Simulation summary

DFT (r2SCAN) predicts that Li_Pd in tetragonal CoFeP2Pd2 in P-4m2, No. 115 (1/8 substitution) has a lattice constant a of 3.602 Å, a lattice constant c of 5.778 Å, a mean dopant–nearest-neighbour distance of 2.487 Å and a relative change in volume per atom of -0.184 %.
DFT (r2SCAN) gives triclinic Mg11PtSr in P-1, No. 2 a lattice constant a of 5.745 Å, a b-axis lattice constant of 7.726 Å and a lattice constant c of 7.759 Å.
DFT (r2SCAN) gives tetragonal Au2GaTi in P4/mmm, No. 123 a lattice constant a of 3.056 Å, a lattice constant c of 7.242 Å, a mass per unit volume of 12.56 g cm⁻³, an avg. NN distance rNN of 2.817 Å and an Au–neighbour distance averaged over the 12 closest atoms of 2.898 Å.
r2SCAN+rVV10 gives N_S (4-fold site) in orthorhombic SSn in Amm2, No. 38 (1/12 substitution) a lattice constant a of 3.817 Å, a b-axis lattice constant of 9.321 Å, a lattice constant c of 8.473 Å, an average of the 4 shortest interatomic distances from the doping site of 2.210 Å and a relative change in volume per atom of -1.913 %.
hybrid DFT (HSE06) predicts that Sn_Bi in beta-BiKP2Se6 (1/4 substitution) has a lattice constant a of 7.039 Å, a b-axis lattice constant of 7.772 Å, a lattice constant c of 10.62 Å, an average of the 9 shortest interatomic distances from the doping site of 3.215 Å and a relative change in volume per atom of -0.485 %.
DFT (r2SCAN) predicts that Si_Ga (next to 1 As and 3 Sb) in trigonal As3Ga3InSb in P3m1, No. 156 (1/12 substitution) has a lattice constant a of 4.169 Å, a lattice constant c of 13.69 Å, an average of the 4 shortest interatomic distances from the doping site of 2.546 Å and a relative change in volume per atom of 0.047 %.
DFT (r2SCAN) gives Pb_Ga (site 1 of 3) in orthorhombic AuGa4Ir3Sr2 in C222, No. 21 (1/12 substitution) a lattice constant a of 6.309 Å, a b-axis lattice constant of 6.102 Å, a lattice constant c of 10.33 Å, an average of the 4 shortest interatomic distances from the doping site of 2.689 Å and a relative change in volume per atom of 2.323 %.
DFT (r2SCAN) predicts that trigonal Pd2PtZn3Zr3 in P31m, No. 157 has a lattice constant a of 7.145 Å and a lattice constant c of 3.533 Å.
DFT (r2SCAN) gives Ag_Nb (5-fold site) in tetragonal BaNb4O6 in P4/mmm, No. 123 (1/16 substitution) a lattice constant a of 4.221 Å, a lattice constant c of 8.213 Å, an average of the 5 shortest interatomic distances from the doping site of 2.345 Å and a relative change in volume per atom of 1.376 %.
DFT (r2SCAN) gives Zr substituting for Ti in Ti3AlC in Pm-3m (1 in 24) a lattice constant a of 4.184 Å, an average of the 2 shortest interatomic distances from the doping site of 2.194 Å and a relative change in volume per atom of 1.223 %.
HSE06+D3 predicts that monoclinic HfS8TiZr2 in Pm, No. 6 has a lattice constant a of 8.590 Å, a b-axis lattice constant of 3.588 Å, a lattice constant c of 8.636 Å, a mass per unit volume of 4.154 g cm⁻³, an avg. NN distance rNN of 2.490 Å and a lattice angle β of the conventional cell of 92.21 °.
DFT (r2SCAN) predicts that monoclinic Cl4Cs2Mn in C2/m, No. 12 has a lattice constant a of 7.250 Å, a b-axis lattice constant of 7.252 Å and a lattice constant c of 9.209 Å.
DFT (PBEsol) gives tetragonal NpSb2Y in P4/mmm, No. 123 a lattice constant a of 4.326 Å and a lattice constant c of 6.100 Å.
hybrid DFT (HSE06) predicts that orthorhombic Al2GaIn3P6 in C222, No. 21 has a lattice constant a of 5.665 Å, a b-axis lattice constant of 17.01 Å, a lattice constant c of 5.694 Å, a mass per unit volume of 3.958 g cm⁻³, an avg. NN distance rNN of 2.424 Å and an Al–neighbour distance averaged over the 4 closest atoms of 2.388 Å.
DFT (r2SCAN) predicts that a vanadium atom occupying a Ti lattice site (site 2 of 2) in orthorhombic Bi4CaTi3 in Fmmm, No. 69 (1/12 substitution) has a lattice constant a of 5.918 Å, a b-axis lattice constant of 10.37 Å, a lattice constant c of 25.25 Å, an average of the 10 shortest interatomic distances from the doping site of 2.941 Å and a relative change in volume per atom of -0.659 %.
hybrid DFT (HSE06) gives As substituting for N (7-fold site) in Li4Ca2MgSi2N6 in C2/m (5.56% As) a lattice constant a of 5.968 Å, a b-axis lattice constant of 9.998 Å, a lattice constant c of 5.680 Å, a mean dopant–nearest-neighbour distance of 2.258 Å and a relative change in volume per atom of 5.845 %.
DFT (r2SCAN) gives B_C in tetragonal CCaGe2Mo2 in P4/mmm, No. 123 (1/4 substitution) a lattice constant a of 4.219 Å, a lattice constant c of 5.645 Å, an average of the 4 shortest interatomic distances from the doping site of 2.175 Å and a relative change in volume per atom of 0.885 %.
DFT (PBEsol) predicts that Zn_Sn (next to 6 In and 6 Sn) in orthorhombic In7Sn5 in Pmm2, No. 25 (1/15 substitution) (remark: doubtful: the k-mesh, or the interpolation on it, may be too coarse) has a lattice constant a of 3.327 Å, a b-axis lattice constant of 10.17 Å and a lattice constant c of 9.140 Å.
DFT (PBEsol) gives a (110)-oriented film of Pb3Se4Sn (thickness ≈ 12 Å, indexed as {100} in the underlying cubic cell) a lattice constant a of 6.055 Å, a b-axis lattice constant of 12.16 Å, an avg. NN distance rNN of 2.850 Å and a thickness between the outermost atoms of 9.077 Å.
DFT (PBEsol) gives Zr_Y in hexagonal Fe3RuY2 in P6_3/mmc, No. 194 (x_Zr = 25%) a lattice constant a of 4.997 Å, a lattice constant c of 8.504 Å, an average of the 16 shortest interatomic distances from the doping site of 2.985 Å and a relative change in volume per atom of -1.976 %.
hybrid DFT (HSE06) gives Ag substituting for Zr in ZrO2 in Pca21 (1 in 8) a lattice constant a of 5.269 Å, a b-axis lattice constant of 5.058 Å, a lattice constant c of 5.109 Å, an average of the 7 shortest interatomic distances from the doping site of 2.304 Å and a relative change in volume per atom of 0.386 %.
DFT (PBEsol) predicts that tetragonal CoCrNi2 in P4/mmm, No. 123 (remark: doubtful) has a lattice constant a of 3.454 Å, a lattice constant c of 3.534 Å, a mass per unit volume of 8.995 g cm⁻³, an avg. NN distance rNN of 2.442 Å and a Ni–neighbour distance averaged over the 12 closest atoms of 2.461 Å.
DFT (r2SCAN) predicts that tetragonal Al2CuZr in P4/mmm, No. 123 has a lattice constant a of 4.045 Å and a lattice constant c of 3.964 Å.
DFT (r2SCAN) predicts that rhombohedral Mn3O7Zn in R-3, No. 148 (remark: not the ground state) has a lattice constant a of 7.526 Å and a lattice constant c of 14.30 Å. As measured, it has a = 7.55, c = 14.22 Å (X-ray diffraction).
DFT (r2SCAN) predicts that Hg_Zn in rhombohedral CuPtSrZn in R3m, No. 160 (1/8 substitution) has a lattice constant a of 4.375 Å, a lattice constant c of 15.69 Å, an average of the 6 shortest interatomic distances from the doping site of 2.653 Å and a relative change in volume per atom of 1.169 %.
DFT (r2SCAN) gives Au substituting for Cd (site 2 of 2) in MgCd2Zn3Se6 in Cm (1 in 6) a lattice constant a of 15.43 Å, a b-axis lattice constant of 4.084 Å, a lattice constant c of 9.892 Å, an average of the 4 shortest interatomic distances from the doping site of 2.592 Å and a relative change in volume per atom of -0.731 %.
hybrid DFT (HSE06) predicts that orthorhombic Ag2CdGeS4 in Pmn2_1, No. 31 has a lattice constant a of 7.833 Å, a b-axis lattice constant of 7.137 Å and a lattice constant c of 6.663 Å.
DFT (r2SCAN) gives In_Sn in hexagonal C2Nb4PSn in P-6m2, No. 187 (1/4 substitution) a lattice constant a of 3.270 Å, a lattice constant c of 12.77 Å, an average of the 12 shortest interatomic distances from the doping site of 3.144 Å and a relative change in volume per atom of -0.102 %.
DFT (PBEsol) gives cubic CuMn5S8 in F-43m, No. 216 a lattice constant a of 9.540 Å.
DFT (r2SCAN) predicts that Cu_Ni in tetragonal NiPt2Y3 in P4/mmm, No. 123 (x_Cu = 11.1%) has a lattice constant a of 3.459 Å and a lattice constant c of 10.31 Å.
DFT (r2SCAN) predicts that orthorhombic CaCuScSe3 in Cmcm, No. 63 has a lattice constant a of 3.897 Å, a b-axis lattice constant of 13.05 Å and a lattice constant c of 10.18 Å.
hybrid DFT (HSE06) gives Ruddlesden-Popper Ba2O4Sn a lattice constant a of 4.154 Å, a lattice constant c of 13.26 Å, a mass per unit volume of 6.637 g cm⁻³, an avg. NN distance rNN of 2.229 Å and a Ba–neighbour distance averaged over the 9 closest atoms of 2.861 Å. In the lab, it shows a = 4.14, c = 13.295 Å (K2MgF4 type). In the lab, Ba2O4Sn (I4/mmm) shows a density of 6.4 g/cm³ (nanostructure, experimental, nanocrystalline powder, hydrostatic in toluene).